Computed values

1. InAl2N3 (Cmc21), biaxially strained by -2% in the (001) plane: GLLB-SC electron effective mass 0.29 m_e
2. HgZnSiS4 (I-4): PET-OMAD-S (machine-learned potential) shear modulus (Hill average) 20.23 GPa, Young's modulus (Hill average) 51.75 GPa, elastic constant C11 56.43 GPa, elastic constant C12 23.09 GPa, elastic constant C13 34.47 GPa, elastic constant C33 57.20 GPa
3. L12 PdNi3: WC volume 11.6 Å³/atom
4. NiCu8Sb3 (I-4m2), +1% uniaxial deformation along [001], cell otherwise fixed: PBEsol mean distance to the nearest neighbour 2.687 Å, shortest distance from Sb to its first shell of neighbours 2.656 Å, longest distance from Sb to its first shell of neighbours 2.753 Å
5. Ga5In3N8 (P3m1): PBE hole mass (harmonic mean over directions) 0.260 m_e, shear modulus (Hill average) 75.97 GPa, Young's modulus (Hill average) 194.3 GPa, elastic constant C11 250.0 GPa, elastic constant C12 96.09 GPa
6. Li4TeSeO8 (Amm2), biaxially strained by +1.5% in the (001) plane: PBEsol longest distance from Se to its first shell of neighbours 1.678 Å, strain normal to the (001) plane -1.274 %
7. CsGeBrI2 (P4/mmm): PET-MAD-S 1.6 (machine-learned potential) (remark: without LO-TO splitting) highest zone-center phonon 66 cm-1
8. MgHg3S4 (Pm): r²SCANh calculated smallest direct gap 1.174 eV
9. ZrW5N6 (C2/m): PBEsol volume 10.7 Å³/atom
10. Mo3Ni2C (P4132): PBE formation energy -0.09 eV/atom
11. epsilon-Cu3Sn (Pmmn), at 3 GPa: WC (remark: doubtful: the k-mesh, or the interpolation on it, may be too coarse) density of states within about 0.2 eV of the Fermi level 0.282 states/eV per atom
12. rock salt silver(I) chloride: r²SCAN (remark: without LO-TO splitting) highest zone-center phonon 115 cm-1 [experiment: highest zone-centre phonon 105 cm⁻¹ (290 K, far-infrared reflection)]
13. Ba2HfPbO6 (P4/mmm), ε_biax = +1.5% in the (001) plane, all other strains zero: PBEsol calculated band gap 0.36 eV
14. Tl6TaNbO8 (Amm2): MACE-MPA-0 (machine-learned potential) lowest optical phonon at the zone centre (negative if imaginary) -39.04 cm⁻¹
15. WSSe (P-6m2), -1% biaxial strain in the (0001) plane: SevenNet-0+D3(BJ) (machine-learned potential) volume 18.5 Å³/atom
16. RbAu (Pm-3m), on the lattice of CsAu: r²SCAN+rVV10 bulk modulus 10 GPa
17. MgNi3Ir4O12 (Im-3): r²SCAN magnetic moment 0.50 μB/atom
18. B2 NiAl (Pm-3m): PBEsol (remark: without LO-TO splitting) highest zone-center phonon 304 cm-1
19. SnSi5C4Ge2 (P3m1): r²SCAN density of states within about 0.4 eV of the Fermi level 0.160 states/eV per atom
20. TaAg2 (I4/mmm), under 9 GPa: PBEsol density of states within about 0.2 eV of the Fermi level 0.629 states/eV per atom, mean Fermi velocity 6.355 10⁵ m/s
21. LiCaGaAs2 (P3m1), biaxially strained by -3.6% in the (0001) plane: PBE (remark: without LO-TO splitting) highest zone-center phonon 406 cm-1
22. Na3BN2 (P21/c), biaxially strained by +1.6% in the (100) plane: PBEsol hole mass (harmonic mean over directions) 3.700 m_e, energy relative to the unstrained cell 1.621 meV/atom, mean in-plane stress, positive in tension 1.227 GPa
23. hexagonal cadmium(II) sulfide: MACE-MPA-0 (machine-learned potential) bulk modulus 51 GPa [experiment: bulk modulus 62 GPa (wurtzite, 298 K)]
24. Sr2ZrSnO6 (I4/m), ε_biax = -2.4% in the (100) plane, all other strains zero: PBEsol mean in-plane stress, positive in tension -10.68 GPa
25. trigonal elemental selenium, biaxially strained by +1% in the (0001) plane: HSE06@PBE calculated smallest direct gap 1.208 eV [experiment: unstrained Se (P3221): smallest direct gap 1.95 eV (at an unstated temperature)]
26. Hf2TiO6 (P-3m1): PBEsol electron effective mass 1.85 m_e
27. Fe3GeS4O (P-6m2), ε_biax = +2.4% in the (0001) plane, all other strains zero: MACE-MPA-0 (machine-learned potential) energy relative to the unstrained cell 9.727 meV/atom, mean in-plane stress, positive in tension 3.170 GPa
28. In2GaSb3 (I-4m2): PBEsol lowest optical phonon at the zone centre (negative if imaginary) 38.19 cm⁻¹
29. rock salt lanthanum monosulphide (Fm-3m), biaxially strained by +1% in the (001) plane: PBE calculated band gap 0.00 eV [experiment: unstrained LaS (Fm-3m): band gap 0 eV (a metal, no gap)]
30. HfVMoN3 (P3m1), under 4.5 GPa: PBE lattice constant a 3.179 Å, lattice constant c 7.115 Å, density 9.797 g/cm³, mean distance to the nearest neighbour 2.085 Å, mean distance from the Hf site to its 6 nearest neighbours 2.194 Å
31. HfZr3C4 (Pm-3m), -2% [111] uniaxial strain: PBEsol density of states within about 0.2 eV of the Fermi level 0.132 states/eV per atom, energy relative to the unstrained cell 6.398 meV/atom, uniaxial stress, positive in tension -7.915 GPa
32. AgIn (P3m1): PBE (remark: doubtful) density of states within about 0.2 eV of the Fermi level 0.324 states/eV per atom